DFT results

Ge2IrO6 in P-42_1m | DFT-r2SCAN | ρ: 8.17 g/cm^3 | energy relative to the most stable decomposition products: 23 meV per atom | cohesive energy (E_coh): 5.05 eV/atom
Ca4Lu2Mn3Al9 in C2, (110) surface | DFT-r2SCAN | surface energy σ: 1.16 J/m²
GeSe in P63mc | optB86b-vdW | ρ: 5.14 g/cm^3 | energy relative to the most stable decomposition products: 38 meV per atom | electronic density of states at the Fermi level N(E_F): 0.08 per eV per atom [experiment: GeSe (orthorhombic, Pnma): density = 5.529 g/cm³]
V3ScMn2Mg8LiO15 in P1 | r2SCAN+U | atomic volume: 9.7 Å³/atom
Ba2Cs2Te3 in I4/mmm | DD-RSH-CAM with spin-orbit coupling | calculated energy band gap: 2.53 eV
CrB6 (chromium hexaboride) in R-3m | a learned potential, on a structure that the potential relaxed and DFT didn't | volume after relaxation with a machine-learning interatomic potential instead of DFT: 7.32 Å³/atom | MLIP formation energy (MLIP-relaxed structure, no DFT relaxation): -0.076 eV/atom | MLIP energy above competing phases (MLIP-relaxed structure, no DFT relaxation): 107 meV per atom
ordered Ga0.5Al0.5Te in P2_1 | r2SCANh | calculated energy band gap: 2.42 eV
Cu3ZnTe4 in Cm | r2SCAN+rVV10 | atomic volume: 24.8 Å³/atom
Cr2Si in P31m | DFT-r2SCAN | net magnetic moment μ: 0.00 μ_B/atom
Ag3BaP in I4/mmm | DFT-r2SCAN | formation enthalpy: -0.36 eV/atom
NaClF2(11-23) surface in R-3m | DFT-r2SCAN | surface energy σ: 0.24 J/m²
FeWMg2 in P4/nmm | DFT-r2SCAN (remark: the magnetic order is undecided) | largest atom-resolved magnetic moment: 2.96 Bohr magnetons | saturation magnetic polarisation J_s: 0.42 T | absolute spin polarisation at the Fermi level: 10 % | magnetic energy difference ΔE = E_other − E_FM (lowest-energy other order): 0.0 meV per magnetic atom
RhScNiO5 in Cc | r2SCAN+U | largest atom-resolved magnetic moment: 1.53 Bohr magnetons | saturation magnetic polarisation J_s: 0.00 T | magnetic energy difference ΔE = E_other − E_FM (lowest-energy other order): -48 meV per magnetic atom
Zn3Sb2 (trizinc diantimonide) in C2/c, without spin polarization | r2SCAN+rVV10 | atomic volume: 23.8 Å³/atom
BiSb2S5 in C2/m | r2SCAN+rVV10 | atomic volume: 25.5 Å³/atom
In5ScO4 in P2/m | DFT-r2SCAN | atomic volume: 18.3 Å³/atom
MgZrAs2Se6 in Pmc21 | r2SCAN+rVV10 | net magnetic moment μ: 0.00 μ_B/atom
SbAs3Te6 in P2_1/m | r2SCAN+rVV10 | atomic volume: 31.3 Å³/atom
FeMnGeO4 in Pnma | r2SCAN+U+rVV10 | K_0: 130 GPa
Fe2PdS4 in P-1 | r2SCAN+rVV10 | calculated min. direct gap: 0.89 eV
V3Co3GaGe2 in P-62m, (10-11) surface | DFT-r2SCAN | surface energy σ: 1.99 J/m²
CaPm2TlN in P4/mmm, (001) surface | r2SCAN+rVV10 | surface energy σ: 1.16 J/m²
PtNi2Fe4 in I4/mmm | DFT-r2SCAN | ρ: 10.41 g/cm^3 | energy relative to the most stable decomposition products: 57 meV per atom | cohesive energy (E_coh): 4.93 eV/atom | electronic density of states at the Fermi level N(E_F): 0.75 per eV per atom
YAlO3 (yttrium orthoaluminate) in Cmcm | DFT-r2SCAN | atomic volume: 10.2 Å³/atom [experiment: YAlO3 (P63/mmc): volume = 12.34 Å³/atom (diffraction)]